Calculated properties

orthorhombic FeSi<sub>2</sub>; r²SCAN; hole effective mass (harmonic mean over directions) 0.258 m_0; vs observed: hole mass 0.9 m_e (multi-band fit to Udono's measured conductivity)
tetragonal YNbO4 [I41/a]; r²SCAN-L; hole effective mass (harmonic mean over directions) 2.165 m_0; median ħω of optical transitions 7.919 eV
RbLiTiF6 [P312]; HSE (remark: doubtful); hole effective mass (harmonic mean over directions) 6.361 m_0
Zn2SeO [P-4m2]; HISS (remark: doubtful); hole effective mass (harmonic mean over directions) 0.575 m_0
COSe [#160], under biaxial strain of +1.5% in the (10-10) plane; r²SCAN+D3(BJ) (remark: doubtful); hole effective mass (harmonic mean over directions) 2.344 m_0
SrBi2O6 [P-31m]; r²SCAN; hole effective mass (harmonic mean over directions) 3.846 m_0
C<sub>4</sub>H<sub>4</sub>N<sub>6</sub>S<sub>2</sub> [#15], pressurized to 8 GPa; DFT-LDA; hole effective mass (harmonic mean over directions) 1.775 m_0
C<sub>16</sub>H<sub>14</sub>IN<sub>3</sub>S<sub>2</sub> [#1]; HSE06+D3(BJ) (remark: doubtful); hole effective mass (harmonic mean over directions) 8.172 m_0
ScAlO3 [R-3]; SCAN; hole effective mass (harmonic mean over directions) 1.090 m_0
C12H10Cl2HgN2O4 [P-1]; HSE06+D3 (remark: doubtful); hole effective mass (harmonic mean over directions) 2.649 m_0
C<sub>2</sub>H<sub>7</sub>NS [#9]; rVV10; hole effective mass (harmonic mean over directions) 1.330 m_0
CuCrCl<sub>3</sub>Br [#1]; GGA-PBEsol (remark: not the ground state; doubtful: the gap is so narrow that the bands may be inverted); hole effective mass (harmonic mean over directions) 2.766 m_0
Cs<sub>4</sub>Ca<sub>2</sub>Cl<sub>4</sub>IBr<sub>3</sub> [#38]; r²SCAN (remark: doubtful); hole effective mass (harmonic mean over directions) 1.855 m_0
hexagonal delafossite ScCuO<sub>2</sub>, uniaxially strained by -0.75% along [0001]; HLE17 (remark: doubtful); hole effective mass (harmonic mean over directions) 6.243 m_0
SrPb2SnTe3S [Pm]; LAK; hole effective mass (harmonic mean over directions) 0.148 m_0
BaGa<sub>2</sub>Se<sub>4</sub> [#66], under biaxial strain of +2.25% in the (010) plane, other dimensions fixed; DFT-LDA; hole effective mass (harmonic mean over directions) 0.564 m_0
Cs<sub>2</sub>CdPbO<sub>4</sub> [#2]; r²SCAN (remark: doubtful); hole effective mass (harmonic mean over directions) 1.775 m_0
MgZn<sub>7</sub>O<sub>8</sub> [#8], under biaxial strain of -0.8% in the (100) plane; r²SCAN; hole effective mass (harmonic mean over directions) 0.720 m_0; energy difference ΔE with respect to the unstrained lattice 0.863 meV/atom; average in-plane stress (σ<sub>xx</sub> + σ<sub>yy</sub>)/2 (tensile > 0) -1.414 GPa
PbCdSe<sub>2</sub> [#186], uniaxially strained by -3% along [11-20]; GLLB-SC; hole effective mass (harmonic mean over directions) 1.253 m_0
Ga<sub>6</sub>AlPSb<sub>6</sub> [#44], under biaxial strain of -3% in the (001) plane, other dimensions fixed; GGA-PBEsol; hole effective mass (harmonic mean over directions) 0.174 m_0; energy difference ΔE with respect to the unstrained lattice 21.03 meV/atom; average in-plane stress (σ<sub>xx</sub> + σ<sub>yy</sub>)/2 (tensile > 0) -4.422 GPa
B3Al5As3P5 [R3m]; GGA-PBEsol; hole effective mass (harmonic mean over directions) 0.364 m_0
C<sub>8</sub>H<sub>7</sub>BrO<sub>2</sub> [#2]; r²SCAN+D3(BJ)-ATM (remark: doubtful); hole effective mass (harmonic mean over directions) 3.558 m_0
ScInSe2O8 [P-3m1]; MS2 (remark: doubtful); hole effective mass (harmonic mean over directions) 3.793 m_0
TiNBr [#166]; DFT-LDA; hole effective mass (harmonic mean over directions) 0.756 m_0